Calculated properties

Calculations on the (11-20) surface of Ga2AlN3 in P3m1 (8.0 Å film) with PBE yield a computed smallest direct gap of 1.660 eV. Experiment gives Ga2AlN3 (alloy, P63mc) a band gap of 4.09 eV (film, photoluminescence peak). With r2SCAN, we obtain for the tetragonal Ni3Fe (100) surface in No. 139 (7.0 Å film) a net magnetic moment of 1.3 μB/atom. Calculations on Mn on the Ni site in tetragonal NiZnAl4 in No. 97 (1 in 4) with r2SCAN (remark: doubtful: it includes the strain energy of another functional's geometry) yield a substitution energy of 1.2 eV. With r²SCAN+rVV10, we obtain for the (001) surface of HfTa2C3 in Immm (9.6 Å film) (remark: doubtful: it includes the strain energy of another functional's geometry) a surface energy of 4.2 J/m2. With HSE06@PBE, we obtain for the (100) surface of ZrO2 in P42/nmc (3.6 Å film) a computed smallest direct gap of 5.488 eV. When ZrO2 (tetragonal, P42/nmc) is measured, the smallest direct gap is 5.87 eV (film, nanostructure, 5 nm layers in Al2O3 nanolaminate, Al2O3 absorption subtracted, optical transmission and reflection). Calculations on neutral Ni on the Fe site (next to 4 Co and 8 Ni) in tetragonal Fe2Co3Ni3 in No. 99 (32-atom cell) with PBEsol yield a mean outward shift of the defect site's first shell of neighbours of -0.009 Å and a largest shift of a host atom of 0.025 Å. With PBE, we obtain for the monoclinic CoNiSi2 (100) surface in No. 4 (8.8 Å film) a work function of 4.9 eV. With r2SCAN, we obtain for orthorhombic PtNiAl2 in No. 31 a density of states within about 0.2 eV of the Fermi level of 0.331 states/eV per atom. With PBE, we obtain for the trigonal Au2Cu (0001) surface in No. 164 (19.9 Å film) a density of states within about 0.2 eV of the Fermi level of 0.292 states/eV per atom. Calculations on a sheet of Hf2TiS6 in C2/m (1 layer) with PET-MAD-S 1.6+D3(BJ) (machine-learned potential) yield a cleavage energy of 0.4 J/m2. With r2SCAN, we obtain for a substitutional Hf atom in bcc Li (1 in 54) a density of states within about 0.4 eV of the Fermi level of 0.494 states/eV per atom. Calculations on the rock-salt InP (110) surface in No. 225 (3.9 Å film) with revPBE yield a density of states within about 0.2 eV of the Fermi level of 0.226 states/eV per atom. With PBE, we obtain for the orthorhombic TaMo4 (010) surface in No. 69 (8.9 Å film) a computed band gap of 0.0 eV. With revPBE+D3(BJ), we obtain for orthorhombic Cs2PbSnI5Br in No. 47 a mean electron effective mass of 0.12 m_e. Calculations on tetragonal CsTlClI in No. 99 with LDA (remark: doubtful: it includes the strain energy of another functional's geometry) yield a formation energy of -1.4 eV/atom. With EAM (force field), we obtain for orthorhombic Ta2WMo2 in No. 69 a lowest optical phonon at the zone centre (negative if imaginary) of 66.16 cm⁻¹. With r²SCAN+D3(BJ), we obtain for F on the O site (site 2 of 4) in tetragonal K3Ta2NbO9 in No. 123 (1 in 36) a substitution energy of -0.7 eV. Calculations on trigonal FePtNi in No. 156 with SevenNet-0 (machine-learned potential) yield a formation energy of 0.1 eV/atom. With HSE06@PBE, we obtain for B2 CsBr a computed smallest direct gap of 5.776 eV. In experiments on it, the band gap is 7.3 eV (CsCl type, mostly low-temperature values). Calculations on Hf5ZrN6 in C2/m with PBEsol (remark: doubtful: it includes the strain energy of another functional's geometry) yield a formation energy of -2.2 eV/atom. With PBEsol, we obtain for the wurtzite SnC (11-20) surface (3.5 Å film, hydrogen-capped) an electron affinity of 1.8 eV. Calculations on rhombohedral CoPtPd4Ni2 in No. 160 with PBEsol yield a lattice constant a of 2.676 Å, a lattice constant c of 51.33 Å, a density of 12.47 g/cm³, a mean distance to the nearest neighbour of 2.559 Å, a mean distance from Co to its 12 nearest neighbours of 2.628 Å and a mean distance from Pt to its 12 nearest neighbours of 2.732 Å. Calculations on Si2CGe in P3m1 with PBE yield a lattice constant a of 3.457 Å and a lattice constant c of 23.78 Å. With MACE-MPA-0 (machine-learned potential), we obtain for In2CS in R3m an elastic constant C44 of 7.01 GPa. With PBE+D3(BJ), we obtain for a 2D sheet of orthorhombic VAsO5 in No. 31 (1 layer) a computed smallest direct gap of 1.596 eV. Calculations on a 2D sheet of trigonal GeSSe in No. 156 (1 layer) with PBE+D3(BJ) (remark: doubtful) yield an electron affinity of 5.5 eV. Calculations on the (100) surface of rutile SnO2 in P42/mnm (11.9 Å film) with PBEsol+D3(BJ) (remark: doubtful: it includes the strain energy of another functional's geometry) yield a surface energy of 1.6 J/m2. With PBEsol, we obtain for the monoclinic ordered Sn0.2Ge0.8Se0.4Te0.6 (010) surface in No. 8 (8.2 Å film) a surface energy of 0.3 J/m2. Calculations on orthorhombic Si2GeO6 in No. 21 with PBE+D3(BJ) yield a volume of 15 Å³/atom. With HSE06@PBE, we obtain for gamma-Si3N4 in No. 227 a computed band gap of 4.7 eV. In experiments on it, the band gap is 4.8 eV (c (cubic)). With PBEsol, we obtain for trigonal Pb3S2Se in No. 164 a lattice constant a of 4.215 Å and a lattice constant c of 10.33 Å. Calculations on rhombohedral AgAl in No. 166 with PBEsol yield a lattice constant a of 2.915 Å, a lattice constant c of 13.20 Å, a density of 6.919 g/cm³, a mean distance to the nearest neighbour of 2.769 Å and a shortest distance between two atoms of 2.769 Å.